Calculated properties

G0W0@HSE06 run on lorándite TlAsS₂, lattice parameters and atomic positions from r2SCAN+rVV10 finished: calculated least direct gap = 2.83 eV [measured: band gap = 1.8 eV (lorandite)]
PET-OMat (a learned potential that was trained on PBE), at its own relaxed structure and not DFT's run on YAu₂ [I4/mmm] finished: formation energy = -0.9 eV per atom [measured: formation enthalpy = -253.8 kJ/mol (high-temperature direct synthesis calorimetry)]